According to r²SCAN+rVV10, NbSeO₄ (space group Pnma, #62) has an energy of formation of -1.99 eV per atom.
At the r²SCAN level, K₂Na₂Ba₃SrIr₁₂Ge₁₂ (space group P4mm, #99) shows an energy of formation of -0.57 eV per atom.
According to r²SCAN+rVV10, PdGaS3 (space group P42/m) has a density of 3.95 g/cm³, an energy above competing phases of 56 meV/atom and a cohesive energy of 3.89 eV/atom.
According to r²SCAN+U, Mn₂TiO₆ (space group P2₁, #4) has a largest atomic moment of 2.55 μB, a magnetisation of 0.00 T and a lead of parallel spins over the best other order of -21 meV per magnetic atom.
At the r²SCAN level, Ta₃C (space group R-3m, #166) shows a bulk modulus of 244 GPa.
At the PBEsol+DMFT at 600 K with a fixed double counting level, Co2NbSn (space group I4/mmm) (double counting: fixed, bands: pbesol, kelvin: 600) shows a magnetic ions' share of the states at the poorer edge of the gap by DMFT, taken as 0 if there is no gap or a wide band sets it of 0.00 %.
At the PET-MAD, harmonic, on a structure that the potential relaxed and DFT didn't level, BaMo2O6 (space group P4/m) shows a lowest optical phonon at Γ (negative if imaginary) by a learned potential of 41 cm⁻¹, a highest phonon at Γ without the LO shift by a learned potential of 676 cm⁻¹, a lowest phonon among the waves that double the cell (negative if imaginary) by a learned potential of 32 cm⁻¹, a most imaginary phonon (negative, or 0 if there is none) by a learned potential of 0 cm⁻¹, a top of the phonon spectrum by a learned potential of 777 cm⁻¹ and a mean phonon frequency by a learned potential of 313 cm⁻¹.
According to r²SCAN, Mn₂CoGe (space group Cm, #8) has a net moment of 0.00 μB per atom. When Mn2CoGe (F-43m) is measured, the saturation moment per atom is 0.7475 μB (polycrystal, 5 K, SQUID).
At the r²SCAN level, the (10-10) surface of Mn3Zn2Ga (space group P-3m1) shows a surface energy of 1.46 J/m².
At the r²SCAN level, BaSr₅As₃ (space group P-1, #2) shows a density of 4.10 g/cm³, an energy above competing phases of 38 meV/atom, a cohesive energy of 3.28 eV/atom and a states at Fermi level of 0.09 per eV per atom.
At the r²SCAN+rVV10 level, TaPd₂Se₄ (space group Pmc2₁, #26) shows a calculated band gap of 0.00 eV.
According to r²SCAN+rVV10, Cd₂AlAsS₂ (space group R3m, #160) has a shear modulus of 23 GPa and a Young's modulus of 63 GPa.
According to r²SCAN+rVV10, quasi-harmonic to first order, CdIn₂SnSb₄ (space group I-42m, #121) has a mean linear thermal expansion at 300 K by r2SCAN of 5.3 10⁻⁶/K, a mean linear thermal expansion from 300 to 1000 K by r2SCAN of 5.6 10⁻⁶/K, a mean Grüneisen parameter at 300 K by r2SCAN of 0.62 and a thermal pressure coefficient at 300 K by r2SCAN of 0.72 MPa/K.
According to r²SCAN+rVV10, PN (space group Pca2₁, #29) (non-spin-polarized) has a volume of 13.9 Å³ per atom.
According to r²SCAN, NbZnAlSi (space group P4/nmm, #129) has a density of 5.90 g/cm³, a cohesive energy of 4.36 eV/atom and a states at Fermi level of 0.273 per eV per atom.
At the r²SCAN+rVV10 level, NaInGeAs (space group R-3m) shows a density of 4.71 g/cm³, an energy above competing phases of 56 meV/atom, a cohesive energy of 3.02 eV/atom and a states at Fermi level of 0.02 per eV per atom.